Calculated properties

chalcopyrite ZnSiAs2 (space group I-42d, tetragonal) was studied in HSE06, where its calculated minimum direct energy gap equals 1.789 eV. As measured, it has a smallest direct gap of 2.13 eV (chalcopyrite, 298 K).
NaLa2TaO6 (space group P21/c) (+3% uniaxial strain along [100], other dimensions held) was studied in r2SCAN, where its ε_s equals 32.3.
Within r2SCAN, 2H-SiC (space group P63mc) (+1.5% biaxial strain in the (11-20) plane) is found to have a V/N of 10.6 Å3/atom. When unstrained SiC (P63mc) is measured, the volume is 10.34 Å³/atom (diffraction).
Within r2SCAN, HfPd5Al (space group P4/mmm) is found to have a ρ_ph(300 K) in the ab plane of 5.632 μΩ-cm, a ρ_c (phonon-limited, 300 K) of 8.493 μΩ-cm, a λ of 0.096 and an electron mean free path at 300 K of 37.69 nm.
Within HSE03, ScNi4In (space group Cmmm) is found to have a density of states within about 0.2 eV of the Fermi energy of 0.531 states/eV per atom.
AlSe (space group Immm, orthorhombic) was studied in HISS, where its density of states within about 0.4 eV of the Fermi energy equals 0.343 states/eV per atom.
Within WC, FeNi5 (space group P-6m2, hexagonal) is found to have a magnetization M of 0.94 Bohr magnetons per atom.
Within r2SCAN, Ta2Si (space group I4/mcm) (+1.2% biaxial strain in the (110) plane) is found to have a minimum optical phonon frequency ω_min at the Γ point (imaginary modes negative) of 102.8 cm⁻¹.